Compound; Symmetry; System; observed; Method; Remark; Result
tetragonal CoNiPt2; P4/mmm; (102)-oriented surface; -; DFT (r2SCAN); -; "DFT-r2SCAN adsorption energy of atomic hydrogen -0.54 eV; DFT-r2SCAN adsorption energy of atomic sulfur -1.80 eV; E_ads(H) − E_ads(S) (r2SCAN) 1.25 eV"
tetradymite-type Bi2Te2Se; R-3m; -; band gap 0.3 eV (n-type); hybrid DFT (HSE06); -; calculated direct gap Eg^dir 0.71 eV
monoclinic YTa3O9; P2_1/m; -; -; DFT (LDA); -; "hydrogenic donor binding energy 11.3 meV; effective donor Bohr radius aD 13.9 Å; static dielectric constant for point-charge screening 47.8"
ScTi4N6; Cmcm; -; -; DFT (r2SCAN); -; "modulus of rigidity 158 GPa; Young's modulus E 389 GPa"
monoclinic Bi6O8S; C2/m; -; -; hybrid DFT (HSE06); -; V/N 19.9 Å^3/atom
rhombohedral Pr2H4Te; R-3m; -; -; DFT (r2SCAN); 4f levels left out; calculated energy band gap 1.71 eV
L12 TiCo3; -; -; volume 11.80 Å³/atom (diffraction); DFT (r2SCAN); -; V/N 11.5 Å^3/atom
Hg3ZnS4; I-42m; -; -; r²SCAN+rVV10; -; "modulus of rigidity 17 GPa; Young's modulus E 47 GPa"
orthorhombic Cu2AlSe3; Imm2; face: (1 0 0); -; r²SCAN+rVV10; -; "weighted surface energy γ̄ (Wulff shape) 0.60 J/m^2; surface area fraction of the dominant form on the equilibrium crystal shape 22 %; flatness of the equilibrium crystal habit 1.016; elongation of the equilibrium crystal shape 1.19; sphericity Ψ of the equilibrium particle shape 0.94; formation energy of a 5 nm nanoparticle -0.456 eV per atom"
η2-CuAl; -; (20-1)-oriented surface; -; DFT (r2SCAN); -; workfunction 4.25 eV
beta-LaYbS3; -; -; volume 23.58 Å³/atom (diffraction); r²SCAN+rVV10; -; V/N 23.6 Å^3/atom
rhombohedral Zn8In7GaP8S8; R3m; -; -; B3LYP; -; calculated energy band gap 1.85 eV
trigonal platinum disulphide (PtS2); P-3m1; neutral S vacancy; -; hybrid DFT (HSE06); -; change in net magnetic moment per vacancy 0.00 μB
monoclinic Sn5Te6; C2/m; (110)-oriented surface, slab: large; -; the study of adsorption in HSE06 (starting from r²SCAN's structures); -; adsorption energy E_ads of H at the HSE06 level 0.33 eV
Pd(NO3)2; P21/c; F on O's site; -; the study of a defect in HSE06 (with r²SCAN+rVV10's lattice and size correction); -; "defect acceptor ionization energy EA − EV calculated with HSE06 1.98 eV; HSE06-calculated depth ΔE of the deepest defect level from the closer of Ec and Ev 1.61 eV; dopant donor level below the CBM (HSE06) 3.35 eV"
tetragonal spinel lithium zinc niobate; -; (100)-oriented surface; -; r²SCAN+rVV10; -; "electron affinity at the semilocal level 3.05 eV; ionization potential (semilocal DFT) 6.47 eV"
Cs2CrH5; P4/mmm; -; -; hybrid DFT (HSE06); -; calculated direct gap Eg^dir 3.58 eV
tetragonal Bi31RuO32Se16; P4mm; (001)-oriented surface; -; DFT (r2SCAN); -; E_surf 0.39 J/m^2
trigonal Sr4Ni3O9; P321; -; -; r²SCAN+U; -; formation energy -2.10 eV per atom
Pa; I4/mmm; -; -; DFT (r2SCAN); -; "modulus of rigidity 47 GPa; Young's modulus E 121 GPa"
orthorhombic ZrSbSe; Immm; -; -; hybrid DFT (HSE06); -; calculated energy band gap 0.00 eV
rhombohedral ZnInAsTe; R3m; neutral In vacancy, In-rich; -; r²SCAN+rVV10; -; E_form 3.84 eV
BeCdSn2P4; I-4; -; -; r²SCAN+rVV10; -; "ρ 4.49 g/cm³; energy above the convex hull of competing phases 24 meV/atom; crystal binding energy relative to isolated atoms 3.50 eV per atom"
orthorhombic Mg4TiN4; Cmcm; -; -; DFT (r2SCAN); -; V/N 12.2 Å^3/atom
tetragonal Li3MgAl2; I4_1/amd; -; -; r²SCAN+rVV10; -; "ρ 1.59 g/cm³; energy above the convex hull of competing phases 10 meV/atom; crystal binding energy relative to isolated atoms 2.51 eV per atom; Fermi-level density of states 0.19 per eV per atom"
K3SbSeS3; R3c; -; -; DFT (r2SCAN); -; "ρ 2.83 g/cm³; energy above the convex hull of competing phases 0 meV/atom; crystal binding energy relative to isolated atoms 3.12 eV per atom"
Cs2AuBr5; P4/mmm; -; -; r²SCAN+rVV10; -; magnetic moment 0.03 μB/atom
triclinic niobium trisulphide; -; S interstitial; -; the study of a defect in HSE06 (with r²SCAN+rVV10's lattice and size correction); -; "defect acceptor ionization energy EA − EV calculated with HSE06 0.74 eV; HSE06-calculated depth ΔE of the deepest defect level from the closer of Ec and Ev 0.39 eV"
hexagonal Sr3GaN3; P6_3/m; neutral N vacancy, N-rich; -; DFT (r2SCAN); -; E_form 1.30 eV
tetragonal spinel MnV2O4; I4_1/amd; -; MnV2O4 (cubic spinel, Fd-3m): density 4.76 g/cm³ (pycnometry); DFT (r2SCAN); -; "ρ 4.82 g/cm³; energy above the convex hull of competing phases -44 meV/atom; crystal binding energy relative to isolated atoms 5.90 eV per atom"
tetragonal FeBe8Ge3Si4P16; I-4; -; -; hybrid DFT (HSE06); -; calculated energy band gap 0.00 eV
Rh3ZnAl2; P-3m1; -; -; DFT (r2SCAN); -; V/N 13.2 Å^3/atom